First-principles data

SrNiSeO6 (P312); GGA-PBEsol; atomic volume: 12.3 A^3/atom
Cu2ZnSiSe2Te2 (Fmm2), +2% uniaxial strain along [001], other dimensions held; r²SCAN; avg. NN distance r_NN: 2.446 Å; shortest Cu–neighbor distance in the first coordination shell: 2.433 Å; longest center-to-vertex distance in the Cu coordination polyhedron: 2.566 Å
BaPtBiO6 (P312, no. 149), uniaxially strained by -1% along [11-20]; MS2; N(E) within ~0.2 eV of E_F: 0.879 states/eV per atom
CuAgSe4O10 (P-1, no. 2); rVV10 (remark: doubtful: the cells may be in different spin or electronic states, so their differences needn't come from the stated change); ω_max(Γ) of the simulation cell: 757.9 cm-1
ordered Lu2Se2.5S0.5 (Pm, no. 6); LMBJ; theoretical E_g^dir: 2.361 eV
TaVIr6Al4 (I4/mmm, no. 139); r²SCAN; N(E) within ~0.4 eV of E_F: 0.351 states/eV per atom
ordered Sr0.5Ca0.5Cu (Fm-3m, no. 225); r2SCAN+SOC; ΔH_f: 0.07 eV atom⁻¹
ordered Hg0.5Zn0.5Se0.5S0.5 (Cc, no. 9), uniaxially strained by -2.4% along [010]; MACE-MPA-0 (machine-learned potential) (remark: without LO-TO splitting); highest-frequency Γ mode without LO–TO splitting: 271 cm-1
Mo3Co (Pm-3n), on the lattice of Mo3Al; EAM (force field) (remark: without LO-TO splitting); highest-frequency Γ mode without LO–TO splitting: 323 cm-1
BaNi2Si (R-3m, no. 166); GGA-PBEsol; ⟨ρλ⟩ (orientational average): 10.44 10⁻¹⁶ Ω m²; resistivity–mean free path product in the basal plane: 7.666 10⁻¹⁶ Ω m²; ρ × λ parallel to the c axis: 37.57 10⁻¹⁶ Ω m²; Poisson's ratio (Hill): 0.336; isotropic aggregate V_P: 4.347 km/s; transverse wave speed c_T in a polycrystalline solid: 2.163 km/s
ordered Mg0.25Cd0.75S (R3m, no. 160), biaxially strained by -1.5% in the (10-10) plane; HSE06; atomic volume: 24.4 A^3/atom
HgZn4S4Te (R3m); r2SCAN+rVV10; m_h* (harmonic average over directions): 0.288 m_0
Ti4Co3Cu (Pmmm, no. 47), applied [100]–[010] shear of +4.5%; MVS; N(E) within ~0.2 eV of E_F: 0.684 states/eV per atom; spin polarisation of the electronic states near the Fermi level: 54.61 %; largest single-site spin moment (m_max): 1.400 μB
KInS2 (R-3m, no. 166); HSE06; atomic volume: 24.0 A^3/atom [experimental value: KInS2 (C2/c): volume = 27.91 Å³/atom (diffraction)]
Ba2CdF6 (P-3m1), on the lattice of Ba2MgF6; r²SCAN (remark: without LO-TO splitting); highest-frequency Γ mode without LO–TO splitting: 512 cm-1
ordered Na0.5Rb0.5BiS2 (C2, no. 5); M06-HF; theoretical E_g^dir: 6.846 eV
Rb2PdH6 (Fm-3m, no. 225), uniaxially strained by +0.8% along [110]; r²SCAN (remark: without LO-TO splitting); highest-frequency Γ mode without LO–TO splitting: 1966 cm-1
C15 TiCo2 (Fd-3m), +2% biaxial strain in the (110) plane; r²SCAN; theoretical electronic band gap: 0.00 eV
SrSc2O4 (Ama2, no. 40); DD-r2SCANH; theoretical electronic band gap: 6.39 eV
In6N2P2SbAs (P1, no. 1); r2SCAN-L; theoretical electronic band gap: 0.00 eV
Y2O2Te (I4/mmm, no. 139), uniaxial ε_[100] = +1.6%, ε_⊥ = 0; GLLB-SC; theoretical electronic band gap: 2.14 eV
Pb2SnMgSe4 (Pm, no. 6); GGA-PBEsol; transverse wave speed c_T in a polycrystalline solid: 0.938 km/s; Debye temperature (elastic): 101.4 K
IrAgCu2 (P4/mmm, no. 123), pressurized to 2.5 GPa; GGA-PBEsol (remark: without LO-TO splitting); highest-frequency Γ mode without LO–TO splitting: 238 cm-1
CdAlAsSe (R3m, no. 160), same cell size and shape as ZnAlAsSe; GGA-PBEsol; lowest zone-centre optic mode frequency (negative when imaginary): 26.03 cm-1
BeCd5Se2Te4 (P3m1); PET-OMat-S (machine-learned potential); Voigt–Reuss–Hill shear modulus: 14.99 GPa; Young's modulus (Voigt–Reuss–Hill average): 39.92 GPa; c11: 56.88 GPa; c12: 30.45 GPa; c13: 26.69 GPa; c33: 75.76 GPa
ScZn3InO6 (R3m, no. 160), pressurized to 4 GPa; r²SCAN; volumetric strain: -2.433 %
Mg3Cd2ZnS6 (P3m1, no. 156); GGA-PBEsol; ε(0): 8.1
Ba4Cd2BiAs3 (Cm); r²SCAN; volumetric mass density: 5.782 g/cm³; avg. NN distance r_NN: 3.003 Å; unit-cell parameter a: 17.64 Å; cell parameter along the b axis: 4.704 Å; c: 8.361 Å; conventional-cell β: 90.87 °
Ir5RhSi4 (C2/m, no. 12), (001)-plane biaxial strain: +3.6%, cell clamped out of plane; r²SCAN; N(E) within ~0.2 eV of E_F: 0.232 states/eV per atom; E_strained − E_unstrained: 63.91 meV atom⁻¹; average in-plane stress (σ_xx + σ_yy)/2 (tensile > 0): 18.42 GPa
HgCd2S2Se (Imm2, no. 44); r²SCAN (remark: without LO-TO splitting); highest-frequency Γ mode without LO–TO splitting: 274 cm-1
ordered Cd0.2Zn0.8Te (R3m, no. 160); PET-OMAD-S (machine-learned potential); atomic volume: 29.2 A^3/atom
LuZnNO (P4/mmm); HSE06; atomic volume: 12.0 A^3/atom